ordered Mg₀.₅Cd₀.₅S₀.₅Se₀.₅ in #156, under an applied pressure of 3 GPa; DFT (PBEsol); lattice parameter a 4.105 angstrom; c lattice constant 6.625 angstrom; mass per unit volume 4.254 g/cm3; mean nearest-neighbour (NN) spacing 2.456 angstrom; shortest S–neighbor distance in the first coordination shell 2.406 angstrom; longest S bond length in the first coordination shell 2.501 angstrom
hexagonal ZrO in P-62m; BLYP; lowest zone-center optical phonon frequency (negative if imaginary) 171.5 cm^-1
potassium fluoride in #225; PBEsol+D3(BJ); atomic volume 17.9 Å3/atom; vs observed: volume = 19.11 Å³/atom (diffraction)
B2NSb in R3m; DFT (PBEsol); atomic volume 11.9 Å3/atom
Mg-Al compound MgAl₈ in #139; DFT-LDA (remark: doubtful); mean density of states in a window of roughly ±0.2 eV centred on EF 0.354 states/eV per atom
Ta2V3Ni in R-3m; MACE-MPA-0 (machine-learned potential); G_Hill 77.81 GPa; isotropic Young's modulus in the Voigt–Reuss–Hill (VRH) scheme 206.0 GPa; C11 294.5 GPa; C12 144.2 GPa; C13 138.7 GPa; C33 322.2 GPa
Rh-Zn-Al compound RhZnAl₄ in #141; DFT (PBEsol); theoretical Eg 0.00 eV
AlAsGa₂Se₃ in #8; r2SCAN meta-GGA; hole effective mass (harmonic mean over directions) 0.748 m₀
Ni-Al compound NiAl₂ in #71; MS-PBEl; theoretical Eg 0.00 eV
S₅SeTeZn₇ in #160; HSE06 hybrid DFT; theoretical Eg 0.00 eV
In₂OSi in #122; HSE06 hybrid DFT (remark: without LO-TO splitting); highest-frequency Γ mode without LO–TO splitting 366 cm^-1
CsRbSrS2O8 in R3m, on the lattice of CsRbSrSe2O8; DFT (PBEsol) (remark: without LO-TO splitting); highest-frequency Γ mode without LO–TO splitting 1139 cm^-1
InS in Pnnm, -3.6% biaxial strain in the (100) plane; vdW-DF2; theoretical Eg 1.49 eV; vs observed: unstrained InS (β, orthorhombic, Pnnm): band gap = 2.07 eV (indirect)
CdPbSn2Te4 in P2/m; DFT (PBEsol); bulk modulus B 48 GPa
Br₃CaSbSr₂ in #123; r²SCAN+D4; static dielectric constant ε0 13.4
ordered In₀.₄Al₀.₆N in #119; r2SCAN meta-GGA; lowest zone-center optical phonon frequency (negative if imaginary) 94.56 cm^-1; κl,avg (300 K) 88.13 W/(m·K); lattice thermal conductivity κ⊥ (normal to c) at 300 K 110.1 W/(m·K); isotropic average of the lattice thermal conductivity tensor at 300 K in the absence of isotopic disorder 88.84 W/(m·K)
Ru-Rh-Ag compound RuRh₂Ag in #123; MACE-MPA-0 (machine-learned potential); lowest zone-center optical phonon frequency (negative if imaginary) 86.32 cm^-1
Ba-Mg-Cu compound BaMgCu in #129; HSE06 hybrid DFT; lowest zone-center optical phonon frequency (negative if imaginary) 42.32 cm^-1
AlAs₄BGa₄N₂ in #8; rev-vdW-DF2 (remark: doubtful: it includes the strain energy of another functional's geometry); energy relative to the composition-weighted average of Ga₂AlNAs₂ and Ga₂BNAs₂ in their P3m1 forms 17.36 meV/atom
BeHg3S4 in P-43m; optB88-vdW (remark: doubtful: the gap is so narrow that the bands may be inverted); hole effective mass (harmonic mean over directions) 0.893 m₀
PtPdCu2 in Fm-3m; DFT (PBEsol); ΔHf -0.10 eV atom⁻¹
In2GaNSb2 in P3m1, +3% biaxial strain in the (11-20) plane, other dimensions held; HSEsol; theoretical Eg 0.00 eV
cadmium iron silicide (Cd₂Fe₃Si) in #166; HSE06 hybrid DFT; magnetic moment 1.42 μB/atom
Br₂Cl₄K₂Mn in #139; HSE06 hybrid DFT; atomic volume 28.3 Å3/atom
AlBrHgS in #156; DFT-LDA; CBM effective mass 0.26 m₀
cadmium gallium selenide (CdGa₂Se₂) in #166; DFT (PBEsol); bulk modulus B 22 GPa
Sr2AsPS6 in R3; mBEEF (remark: doubtful: it includes the strain energy of another functional's geometry); ΔHf -1.09 eV atom⁻¹
ScIr2CuB2 in Cmmm; MS0; mean density of states in a window of roughly ±0.2 eV centred on EF 0.448 states/eV per atom
calcium gold zinc silicide (CaAuZn₂Si) in #107; r2SCAN meta-GGA; ΔHf -0.49 eV atom⁻¹
F₂INa in #194; r2SCAN meta-GGA; atomic volume 20.8 Å3/atom
Ni3Ga2Al in P4/mmm; mBEEF; mean density of states in a window of roughly ±0.4 eV centred on EF 0.435 states/eV per atom
gold tin antimonide (Au₄SnSb) in #123; DFT (PBEsol); ΔHf -0.04 eV atom⁻¹